Calculated properties

LDA run on Hg₂Zn₂SSe₂Te (space group Amm2) (remark: doubtful: it includes the strain energy of another functional's geometry) finished: ΔEf = -0.4 eV atom⁻¹
MACE-MPA-0 (machine-learned potential) run on Fe7Ni (space group Pmmm) finished: bulk modulus = 194 GPa
HSEsol run on NbAs (space group I4₁md), -2.25% [110] uniaxial strain finished: calculated energy band gap = 0.0 eV [lab value: unstrained NbAs (I41md): band gap = 0 eV (a metal, no gap)]
GGA-PBEsol run on CdCN₂ (space group P6₃/mmc) (remark: doubtful) finished: electron effective mass = 0.51 m0
MACE-MPA-0 (machine-learned potential) run on Bi12HfO20 (space group I23) finished: bulk modulus = 45 GPa
TASK run on SnAuRhTi (space group F4̄3m) finished: DOS near EF (about ±0.2 eV) = 0.643 states/eV per atom, mean Fermi velocity ⟨vF⟩ = 3.817 10⁵ m/s
PET-OMat-S (machine-learned potential) run on AuPt₅ (space group Cmmm) finished: cell volume per atom = 16 A^3/atom
vdW-DF2 run on Fe7Co (space group I4/mmm) finished: DOS near EF (about ±0.2 eV) = 0.888 states/eV per atom, spin polarization near the Fermi level = 24.72 %, maximum local spin moment = 2.460 μB
HSE run on W₂ZnY₂Pb₂O₁₂ (space group R3̄) finished: calculated energy band gap = 3.8 eV
SG4 run on Sr2TeSe2 (space group I4/mmm) finished: absorption edge at α = 10 μm⁻¹ = 1.879 eV, reflectance at 589 nm = 32.92 %, real part of the complex refractive index at 589 nm = 3.583, optical extinction coefficient at a wavelength of 589 nm = 0.600, real part of the complex refractive index at 193 nm = 1.599, optical extinction coefficient at a wavelength of 193 nm = 1.771
r2SCAN+D3(BJ) run on A7 P (space group R-3m), -1% biaxial strain in the (0001) plane finished: DOS near EF (about ±0.2 eV) = 0.169 states/eV per atom, mean Fermi velocity ⟨vF⟩ = 6.661 10⁵ m/s, E(ε) − E(0) = 2.405 meV/atom, direction-averaged in-plane stress σip (positive for tension) = -2.440 GPa
PET-OMat-S (machine-learned potential) run on Ba3CoNb2O9 (space group P-3m1) finished: lowest zone-centre optic mode frequency (negative when imaginary) = 91.64 cm^-1
PET-OMAD-S (machine-learned potential) run on AuCuPd₄ (space group C2/m) (remark: without LO-TO splitting) finished: maximum zone-center phonon frequency (no LO-TO splitting) = 219 cm^-1
GGA-PBEsol run on Sn₂PbSe₃ (space group P2₁/m) finished: cell volume per atom = 27 A^3/atom
GGA-PBEsol run on CrGeAl2 (space group I4/mmm) finished: ΔEf = 0.0 eV atom⁻¹
GGA-PBEsol run on PtBaP₆ (space group C2/m) finished: cell volume per atom = 22 A^3/atom
evGW0@PBEsol run on Rb2CuAuCl2Br4 (space group I4/mmm) finished: calculated energy band gap = 1.2 eV
PET-OMat-S (machine-learned potential) run on ordered Zn₀.₂₅Cd₀.₇₅Te (space group Pm3̄m) finished: lowest zone-centre optic mode frequency (negative when imaginary) = -63.22 cm^-1
r²SCAN run on ZrCdO₃ (space group Pnma) finished: cell volume per atom = 13 A^3/atom
HSE run on Sc2MoS (space group R-3m) (remark: doubtful: the cell is unstable against strain in DFT) finished: stiffness matrix element C11 = 127.9 GPa, stiffness matrix element C12 = 127.0 GPa, stiffness matrix element C13 = 60.27 GPa, stiffness matrix element C33 = 203.8 GPa, stiffness matrix element C44 = 54.12 GPa
GGA-PBEsol run on GaNbHf₂ (space group Cmcm) finished: cell volume per atom = 18 A^3/atom
GGA-PBE run on HfZr3Co2 (space group Fd-3m) finished: net spin moment = 0.0 Bohr magnetons per atom
HSE12 run on ordered Hf₀.₂₅Zr₀.₇₅Si₂ (space group Pm) (remark: doubtful: it includes the strain energy of another functional's geometry) finished: energy difference ΔE with respect to the Cm ordered configuration = 0.126 meV/atom
r²SCAN run on Ga₂CuBa (space group Cmcm) finished: cell volume per atom = 23 A^3/atom
rev-vdW-DF2 run on Cu2B2S2TeSe (space group C2) finished: cell volume per atom = 17 A^3/atom
MACE-MPA-0+D3(BJ) (machine-learned potential) run on C₃H₆N₆O₅ (space group P2₁/c) finished: cell volume per atom = 10 A^3/atom [lab value: volume = 9.64 Å³/atom (173 K, diffraction)]
r2SCAN+D3(BJ) run on V₂PtS₆ (space group C2/m), -2% [010] uniaxial strain finished: cell volume per atom = 17 A^3/atom
GGA-PBEsol run on SrSiF (space group R-3m) finished: electron effective mass = 0.29 m0
GGA-PBEsol run on ordered TlBr₀.₈I₀.₂ (space group C2/m), -1.5% (001) biaxial strain finished: hole eff. mass (directional harmonic avg.) = 0.340 m0, E(ε) − E(0) = 1.286 meV/atom, direction-averaged in-plane stress σip (positive for tension) = -0.363 GPa
LDA run on C₂H₁₂B₂N₂ (space group P2₁/c), at 6 gigapascals finished: cell volume per atom = 6 A^3/atom [lab value: C2H12B2N2 (P21/c) at ambient pressure: volume = 7.55 Å³/atom (100 K, diffraction)]
r²SCAN run on MgSrS₂ (space group Pmmn) finished: cell volume per atom = 23 A^3/atom
PET-OMat-S (machine-learned potential) run on MoV₂Si₂ (space group P4/mbm), in the Ta₂MoSi₂ lattice finished: G_VRH = 67.15 GPa, Hill Young's modulus EH = 166.8 GPa, stiffness matrix element C11 = 229.1 GPa, stiffness matrix element C12 = 93.67 GPa, stiffness matrix element C13 = 62.99 GPa, stiffness matrix element C33 = 127.0 GPa